Calculated properties

According to PBEsol, the (11-20) surface of Ti2AlN in P63/mmc (5.9 Å film) has a work function of 3.36 eV.
At the r2SCAN+rVV10 level, a neutral niobium monovacancy in Nb2Si8TaZr in C222 (supercell of 36 atoms) shows a density of states within about 0.4 eV of the Fermi level of 0.279 states/eV per atom.
Experiment gives Li2O3Si (Cmc21) a formation enthalpy of -1648.1 kJ/mol (298 K). At the r2SCAN level, Li2O3Si in Cmc21 (remark: doubtful: it includes the strain energy of another functional's geometry) shows an energy of formation of -2.76 eV/atom.
Measurements on Ir (Fm-3m) find a product of resistivity and mean free path of 3.8 10⁻¹⁶ Ω m² (film, 295 K, by Fuchs' model, Fuchs-Sondheimer fit of resistivity against thickness). According to WC, fcc Ir has a density of states within about 0.4 eV of the Fermi level of 0.991 states/eV per atom, a Drude plasma energy (mean over directions) of 10.41 eV and a resistivity times mean free path, ρλ (mean over directions) of 3.747 10⁻¹⁶ Ω m².
At the rev-vdW-DF2 level, substitutional selenium on the sulfur site in hexagonal GaS (on 1 of 16 sublattice sites) shows a substitution energy of 0.41 eV.
Measurements on BrCs (Pm-3m) find an ionisation energy of 7.29 eV (photoelectric threshold). At the PBEsol level, the (110) surface plane of CsCl-type BrCs (9.0 Å thick film) shows an ionization energy of 5.19 eV.
At the PBE level, the (001) surface plane of MnP-type NiSi (5.5 Å thick film) (remark: doubtful: it includes the strain energy of another functional's geometry) shows a surface energy of 1.89 J/m2.
Experimentally, Ca3NSb (Pm-3m) has a volume of 22.87 Å³/atom (diffraction). At the MACE-MPA-0+D3(BJ) (machine-learned potential) level, Ca3NSb in Pm-3m shows a volume of 22.1 Å³/atom.
At the PET-OMAD-S (machine-learned potential) level, MgS3Te3Zn5 in P31m shows a shear modulus (Hill average) of 22.09 GPa, a Young's modulus (Hill average) of 58.36 GPa, a highest zone-centre vibration of the computed cell of 364.7 cm⁻¹, an energy of mixing from Mg2STe and Zn2STe in the P3m1 structure of 35.16 meV/atom, a Poisson's ratio (Hill average) of 0.321 and a longitudinal speed of sound in a polycrystal of 4.198 km/s.
According to PBEsol, ordered Ga0.75Al0.25Sb0.5As0.5 in Pm has a calculated band gap of 0.24 eV.
At the PBE level, the (110) surface plane of SSeSn in Imma (5.3 Å thick film) (remark: doubtful: it includes the strain energy of another functional's geometry) shows a surface energy of 0.23 J/m2.
At the SevenNet-l3i5+D3(BJ) (machine-learned potential) level, a neutral Al vacancy in wurtzite AlP in P63mc (36-atom cell, Al-rich) shows a defect formation energy of 3.80 eV.
At the PBEsol level, a neutral Se vacancy in Cd4TeSe3 in P-43m (32-atom cell) shows a mean outward shift of the defect site's first shell of neighbours of -0.006 Å and a largest shift of a host atom of 0.734 Å.
At the LDA level, Cs2ZrPAs in Immm shows a density of states within about 0.2 eV of the Fermi level of 1.124 states/eV per atom.
According to PBE, neutral antisite selenium on the tellurium sublattice (site 3 of 3) in a sheet of Hf3SSe2Te3 (supercell of 27 atoms) has a height between the outermost atoms of 3.425 Å, a mean outward shift of the defect site's first shell of neighbours of -0.029 Å and a largest shift of a host atom of 0.042 Å.
At the PBEsol level, the (010) surface of WP2 in Cmc21 (11.2 Å film) shows a density of states within about 0.2 eV of the Fermi level of 0.391 states/eV per atom.
At the PBE+D3(BJ) level, a sheet of NbWSe4 in Cm (2 layers) shows a mean distance to the nearest neighbour of 2.548 Å, a height between the outermost atoms of 9.721 Å and a mean spacing of the layers of 6.262 Å.
At the PBE+D3(BJ) level, substitutional zinc on the indium site in ordered In0.25Ga0.75Te in P3m1 (on 1 of 4 sublattice sites) shows a substitution energy of 0.38 eV.
At the PBE+D3(BJ) level, a 2D sheet of tetragonal BiIO in P4/nmm (2L) shows an ionization energy of 6.27 eV.
According to Stillinger-Weber (force field), ordered Hg0.5Zn0.5S in P3m1 has a volume of 22.3 Å³/atom.
At the LDA level, the (110) surface plane of LaNiSi in I41md (5.8 Å thick film) shows a work function of 3.52 eV.
According to PBE, ordered Zr0.75Ti0.25O2 in I-42m has a mean electron mass of 2.80 m_e.
At the rSCAN level, a neutral niobium monovacancy in Ge4MoNb in Pmc21 (supercell of 24 atoms) shows a density of states within about 0.4 eV of the Fermi level of 0.360 states/eV per atom.
According to PBEsol, the (111) surface of YB6 in Pm-3m (4.7 Å film) has an electron affinity of 4.76 eV.